Calculated properties

Ca6NiAs2 in P-62m, no. 189 by r²SCAN+rVV10 => magnetic moment per atom 0.00 μB/atom
Ni2AuZn4 in I4/mmm, no. 139, gold-197 Mössbauer spectra by r²SCAN => quadrupole splitting (QS) at the Au site 2.07 mm/s, gold electric field gradient (Vzz) 19.6 ×10²¹ V/m², asymmetry parameter of the electric field gradient at Au 0.00
AgCu2O2(SO4)2 in C2/m by HSE => calculated energy band gap 1.09 eV
Ti3Pt4Sb4 in I-42m, no. 121 by HSE06+SOC => 600 K conductivity-to-relaxation-time ratio (undoped) 1.7e-05 ×10¹⁸ per Ω m s
Mg2AgAu2 in P4/mbm, 197Au Mössbauer spectrum by r²SCAN => quadrupole splitting (QS) at the Au site 1.26 mm/s, gold electric field gradient (Vzz) 10.7 ×10²¹ V/m², asymmetry parameter of the electric field gradient at Au 0.84
ordered CaTe0.8S0.2 in Immm, no. 71 by r²SCAN+SOC => Seebeck tensor component Saa at 900 K without doping -13 μV/K
Hf2CrPt9 in P4/mmm by r²SCAN+SOC => MAE/V -0.79 MJ/m³, anisotropy energy E_ani -0.93 meV per magnetic atom
Y6Ir2AuTe3 in C2/m, no. 12 by r²SCAN+rVV10 => magnitude of the Au quadrupole coupling constant 295 MHz, frequency of the uppermost Au NQR line 147 MHz
Mg3Pt in P6_3cm, no. 185 by r²SCAN => platinum electric field gradient (Vzz) -6.61 ×10²¹ V/m², asymmetry parameter of the electric field gradient at Pt 0.40
B2S2O9 in C2, no. 5 by r²SCAN+rVV10 => square root of the per-axis mean-square displacement (MSD) of B at 0 K 0.052 angstrom, square root of the per-axis mean-square displacement (MSD) of S at 0 K 0.040 angstrom, square root of the per-axis mean-square displacement (MSD) of O at 0 K 0.056 angstrom
Rb2MgCrF6 in I4/mmm, no. 139 by r²SCAN+U shifted to the HSE06 gap => long-wavelength refractive index 1.47, electronic dielectric constant 2.16, real part of the complex refractive index at 589 nm 1.48, static electronic birefringence 0.005, optical birefringence at 589 nm 0.004, Abbe number 100
Na2AuAs in Cmcm by r²SCAN => gold electric field gradient (Vzz) -45.5 ×10²¹ V/m², asymmetry parameter of the electric field gradient at Au 0.51
Zn2FeIrO6 in P2_1/c, no. 14, iridium-193 Mössbauer spectra by r²SCAN => quadrupole splitting (QS) at the Ir site -2.28 mm/s, iridium electric field gradient (Vzz) -12.9 ×10²¹ V/m², asymmetry parameter of the electric field gradient at Ir 0.96
V3Au in Cmmm, no. 65 by r²SCAN+SOC => MAE/V 0.75 MJ/m³
SbF3 in Ama2, no. 40 by revTPSS => length of lattice vector a 7.048 angstrom, cell parameter along the b axis 7.782 angstrom, lattice parameter c 5.144 angstrom [observed: a = 7.26, b = 7.46, c = 4.95 Å (single crystal, single-crystal diffraction, on the paper's own axes)]
LaPdAu2 in Cmcm, no. 63 by r²SCAN => asymmetry parameter of the electric field gradient at La 0.14
CaVO3 in C2/c, no. 15 by r²SCAN+U => b-axis hole effective mass 3.9 m_0, hole effective mass at 8 degrees from the crystallographic c direction 4.0 m_0, effective mass of holes at 8° to the bc-plane normal 5.6 m_0
cubic LaS(100) grown on cuprite Cu2O(110) by r²SCAN+rVV10 (remark: this method failed a lab check: work of separation) => ideal work of separation 1.60 J/m^2
C16H24AgKN4O12 in I4/m, no. 87, valence-band holes by HSE06+SOC (remark: The holes are so heavy that they may hop rather than move in bands, which the calculation assumes) => thermoelectric power (TEP) at room temperature with doping of 1e+18 per cubic centimetre 681 μV/K, thermoelectric power (TEP) at room temperature with doping of 1e+19 per cubic centimetre 483 μV/K, thermoelectric power (TEP) at room temperature with doping of 1e+20 per cubic centimetre 284 μV/K, thermoelectric power (TEP) at room temperature with doping of 1e+21 per cubic centimetre 77 μV/K
Cr2(CN2)3 in R-3c, no. 167, at 300 kelvin by r²SCAN => ω at 50% κph accumulation 95 1/cm, ω at 90% κph accumulation 206 1/cm
CsHgTe2 in Cccm, no. 66 by r²SCAN+rVV10 => mercury electric field gradient (Vzz) -6.44 ×10²¹ V/m², asymmetry parameter of the electric field gradient at Hg 0.54
TaW in Cm by r²SCAN => Re(ε) at 633 nm 0.40
BaZnGe in P63/mmc, holes by HSE06+SOC => thermoelectric power (TEP) at 900 K with doping of 1e+19 per cubic centimetre 0 μV/K, thermoelectric power (TEP) at 900 K with doping of 1e+20 per cubic centimetre 4 μV/K
SrMg3Au2 in P6/mmm, no. 191, gold-197 Mössbauer spectra by r²SCAN => quadrupole splitting (QS) at the Au site 1.33 mm/s, gold electric field gradient (Vzz) 12.6 ×10²¹ V/m², asymmetry parameter of the electric field gradient at Au 0.04
brannerite-type MgV2O6 in C2/m, Si on V's site, in the growth that favours it most by r²SCAN with HSE06 band edges => formation energy in the +2 charge state with the Fermi level at the valence band maximum 0.21 eV, formation energy in the 0 charge state with the Fermi level at the valence band maximum 2.64 eV, formation energy in the -1 charge state with the Fermi level at the valence band maximum 4.29 eV
PdPaBr6 in C2/m by r²SCAN+rVV10 shifted to the HSE06 gap => optical absorption coefficient for vertical transitions at a wavelength of 589 nm 29 per μm
TeSe in P1, no. 1 by r²SCAN+rVV10 => Te rms displacement from equilibrium along a, ⟨u_a²⟩^(1/2), at 298 K 0.122 angstrom, rms displacement of Te along the b axis at 298 K 0.123 angstrom, root-mean-square displacement of tellurium along the c axis at 298 K 0.103 angstrom, Se rms displacement from equilibrium along a, ⟨u_a²⟩^(1/2), at 298 K 0.127 angstrom, rms displacement of Se along the b axis at 298 K 0.135 angstrom, root-mean-square displacement of selenium along the c axis at 298 K 0.103 angstrom
Mn2CoPt8 in C2/m by r²SCAN => asymmetry parameter of the electric field gradient at Co 0.26
La3ONS2 in C2/m, no. 12, P_S, Wyckoff position 4i (0.37, 0, 0.52), at the chemical potential limit that most favours the defect by r²SCAN with HSE06 band edges => formation energy in the +2 charge state with the Fermi level at the valence band maximum -0.37 eV, formation energy in the 0 charge state with the Fermi level at the valence band maximum 1.51 eV
BaAuAl2Sn in I4mm by r²SCAN => magnitude of the Au quadrupole coupling constant 80.2 MHz, frequency of the uppermost Au NQR line 40.1 MHz
Ba3Ir2O7 in I4/mmm, no. 139, iridium-193 Mössbauer spectra by r²SCAN => quadrupole splitting (QS) at the Ir site -1.20 mm/s, iridium electric field gradient (Vzz) -7.78 ×10²¹ V/m², asymmetry parameter of the electric field gradient at Ir 0.00
Y2Co5Ni5 in Pmmm by r²SCAN+SOC => MAE/V 1.54 MJ/m³, anisotropy energy E_ani 0.17 meV per magnetic atom, magnetic anisotropy field HK 5.2 T, magnetic hardness parameter κ 1.85, theoretical maximum energy product 113 kJ/m³